{"compound": "LiMn2HF4", "space_group": "I41/amd", "method": "r²SCAN+U", "net magnetic moment [μB/atom]": 0.00}
{"compound": "trigonal Hf2CdBaSe6", "space_group": "P-31m, #162", "method": "r²SCAN+rVV10", "net magnetic moment [μB/atom]": 0.00}
{"compound": "orthorhombic CuCl2·2H2O", "space_group": "Pmna, #53", "method": "r²SCAN+rVV10", "density [g/cm³]": 2.65, "energy above competing phases [meV/atom]": -2, "cohesive energy [eV/atom]": 3.40, "experiment": "density 2540 kg/m³ (298 K)"}
{"compound": "Na3V2O5", "space_group": "P-1", "method": "r2SCAN", "largest atomic moment [μB]": 1.15, "magnetisation [T]": 0.33, "size of the spin polarisation at Fermi level [%]": 100, "lead of parallel spins over the best other order [meV per magnetic atom]": 3}
{"compound": "rhombohedral RuLiO3", "space_group": "R-3, #148", "method": "r2SCAN", "formation energy [eV/atom]": -1.45}
{"compound": "RbK3O2", "space_group": "P42/mcm", "method": "DD-r²SCANH with spin-orbit coupling", "computed band gap [eV]": 4.47}
{"compound": "CaThO3", "space_group": "R3c", "method": "HSE06", "formation energy [eV/atom]": -3.50}
{"compound": "CrTi2Te4", "space_group": "C2/m", "method": "PBE", "formation energy [eV/atom]": -0.54}
{"compound": "chalcopyrite GaCuSe2", "space_group": "I-42d, #122", "method": "r2SCAN", "electronic permittivity by r2SCAN": 9.47, "experiment": "electronic permittivity 7.3 (chalcopyrite, from refractive index squared)"}
{"compound": "orthorhombic PbLi4O4", "space_group": "Cmcm, #63", "method": "PBEsol", "volume [Å³/atom]": 10.9, "experiment": "volume 10.99 Å³/atom (diffraction)"}
{"compound": "monoclinic CrFe3O6", "space_group": "C2/m, #12", "method": "r²SCAN+U", "net magnetic moment [μB/atom]": 0.20}
{"compound": "ZnFeOCl3", "space_group": "Pmm2", "method": "r²SCAN+U+rVV10", "formation energy [eV/atom]": -1.37}
{"compound": "hexagonal ScCsCl3", "space_group": "P6_3/mmc, #194", "method": "PBE", "volume [Å³/atom]": 30.5, "experiment": "volume 28.28 Å³/atom (diffraction)"}
{"compound": "orthorhombic NiP2", "space_group": "Pnnm, #58", "method": "PBE", "formation energy [eV/atom]": -0.41, "experiment": "NiP2 (C2/c): formation enthalpy -30.9 kcal/mol, or -0.447 eV/atom (298 K)"}
{"compound": "Fe2P-type NiCoP", "method": "PBE", "density [g/cm³]": 7.60, "energy above competing phases [meV/atom]": -42, "cohesive energy [eV/atom]": 5.00, "states at Fermi level [per eV per atom]": 0.33}
{"compound": "tetragonal Cu2La4O4Se3", "space_group": "I4/mmm, #139", "method": "r²SCAN+rVV10", "volume [Å³/atom]": 18.8}